{"formula": "monoclinic PtPdNi2Ge4", "sg": "No. 6", "xc": "SevenNet-0 (machine-learned potential)", "E_form [eV per atom]": -0.40}
{"formula": "alpha′-NaV2O5", "case": "pressurized to 12 GPa", "xc": "PBEsol", "magnetization M [μ_B/atom]": 0.00}
{"formula": "Mn3CoNi4", "sg": "Cmmm", "case": "+0.8% biaxial strain in the (001) plane", "xc": "PET-OMat-S (machine-learned potential)", "average volume per atom [A^3/atom]": 11.9}
{"formula": "BiSbS3", "case": "two-dimensional crystal", "xc": "PBE0@PBE", "ionization energy [eV]": 7.02}
{"formula": "monoclinic MgCd2", "sg": "No. 12", "case": "(001) plane strained biaxially by -1%", "xc": "r²SCAN", "D(E) averaged from about 0.2 eV below to about 0.2 eV above E_F [states/eV per atom]": 0.247}
{"formula": "orthorhombic NbRu3O8", "sg": "No. 65", "case": "-1.5% axial strain in the [100] direction", "xc": "revPBE", "average volume per atom [A^3/atom]": 11.2}
{"formula": "rhombohedral HZO", "sg": "No. 166", "case": "pressurized to 1.5 GPa", "xc": "r²SCAN", "computed minimum direct band gap [eV]": 4.164}
{"formula": "Re2SSe3", "sg": "P-3m1", "xc": "r2SCAN+D3(BJ)", "remark": "doubtful: it relaxed to a cell whose proportions differ from the given one's by over 8%", "E_form [eV per atom]": -0.21}
{"formula": "trigonal MgAl2CGe", "sg": "No. 156", "case": "-2.4% axial strain in the [0001] direction", "xc": "r²SCAN", "D(E) averaged from about 0.2 eV below to about 0.2 eV above E_F [states/eV per atom]": 0.097, "E_strained − E_unstrained [meV per atom]": 3.728, "uniaxial stress (tension positive) [GPa]": -3.263}
{"formula": "SnGeSi4N8", "sg": "Pm", "case": "-3% biaxial strain in the (001) plane", "xc": "PBE", "remark": "doubtful", "harmonic average of the effective mass of holes over crystal directions [mₑ]": 1.742, "E_strained − E_unstrained [meV per atom]": 23.05}
{"formula": "HfVO4", "case": "sheet", "xc": "PBEsol", "remark": "doubtful: the average over energy may be far from the value at the Fermi level itself, and can even change the other way", "D(E) averaged from about 0.2 eV below to about 0.2 eV above E_F [states/eV per atom]": 0.654}
{"formula": "tetragonal AuZn2", "sg": "No. 139", "case": "+1.5% axial strain in the [110] direction", "xc": "PBEsol", "computed energy gap [eV]": 0.00}
{"formula": "tetragonal Ga2PSb", "sg": "No. 115", "xc": "PBEsol", "elastic constant C44 [GPa]": 46.29, "polycrystalline Poisson's ratio ν (Hill average)": 0.251, "Vickers hardness predicted by an empirical model [GPa]": 5.872, "speed of sound (longitudinal, polycrystalline) [km/s]": 4.815, "isotropic aggregate V_S [km/s]": 2.777, "Θ_D (elastic) [K]": 318.0}
{"formula": "monoclinic YScAl2O6", "sg": "No. 14", "xc": "PBE", "remark": "doubtful: it includes the strain energy of another functional's geometry", "E_form [eV per atom]": -3.06}
{"formula": "monoclinic SnSi4", "sg": "No. 8", "case": "(001) plane strained biaxially by -2.4%", "xc": "GFN1-xTB (tight binding)", "average volume per atom [A^3/atom]": 23.0}
{"formula": "sibirskite (CaHBO3)", "case": "+2% equibiaxial strain in (001), other strain components zero", "xc": "PBE", "remark": "doubtful", "harmonic average of the effective mass of holes over crystal directions [mₑ]": 3.211}
{"formula": "monoclinic Ni7AuIn4", "sg": "No. 10", "xc": "SevenNet-l3i5 (machine-learned potential)", "E_form [eV per atom]": -0.09}
{"formula": "monoclinic Cd4SSe2Te", "sg": "No. 6", "xc": "PBEsol", "computed minimum direct band gap [eV]": 0.354}
{"formula": "SbB3O6", "sg": "C2", "xc": "LDA", "lowest zone-center optical phonon frequency (negative if imaginary) [cm⁻¹]": 148.0}
{"formula": "cubic hafnium dioxide", "xc": "PBE+U", "CBM effective mass [mₑ]": 0.82}
{"formula": "TlBiBr4", "sg": "Cmmm", "xc": "PBE", "remark": "doubtful: it includes the strain energy of another functional's geometry", "E_form [eV per atom]": -0.86}
{"formula": "PbGa", "sg": "I-4m2", "xc": "PBE", "E_form [eV per atom]": 0.17}
{"formula": "tetragonal TaVTe8", "sg": "No. 89", "xc": "PBE", "magnetization M [μ_B/atom]": 0.05}
{"formula": "trigonal TiSiC2", "sg": "No. 156", "xc": "r²SCAN", "remark": "doubtful: it includes the strain energy of another functional's geometry", "E_form [eV per atom]": -0.26}
{"formula": "hexagonal SiGe", "sg": "No. 194", "case": "pressurized to 4 GPa", "xc": "LDA", "D_calc [g/cc]": 5.059, "average nearest-neighbor distance ⟨d_NN⟩ [Å]": 2.548, "minimum nearest-neighbour distance for Si [Å]": 2.548}
{"formula": "rhombohedral Mn2TiSnO6", "sg": "No. 146", "xc": "LDA+U", "average volume per atom [A^3/atom]": 11.1}
{"formula": "rock-salt titanium monocarbide", "experiment": "volume = 10.13 Å³/atom (diffraction)", "xc": "AM05", "average volume per atom [A^3/atom]": 9.9}
{"formula": "hexagonal LuRu3B2", "sg": "No. 191", "experiment": "volume = 12.88 Å³/atom (diffraction)", "xc": "PBEsol", "average volume per atom [A^3/atom]": 12.7}
{"formula": "trigonal MnFe5", "sg": "No. 164", "case": "(0001) plane strained biaxially by -0.75%", "xc": "r²SCAN", "magnetization M [μ_B/atom]": 2.02}
{"formula": "tetragonal Na2ScBiSb", "sg": "No. 129", "case": "pressurized to 1 GPa", "xc": "LDA", "D(E) averaged from about 0.2 eV below to about 0.2 eV above E_F [states/eV per atom]": 0.835}
{"formula": "trigonal Ag2LiCl2Br", "sg": "No. 156", "xc": "PBEsol", "harmonic average of the effective mass of holes over crystal directions [mₑ]": 0.750}
{"formula": "rhombohedral InGa2AlO6", "sg": "No. 146", "case": "(0001) plane strained biaxially by +3%", "xc": "PBE", "out-of-plane strain normal to (0001) [%]": -1.986}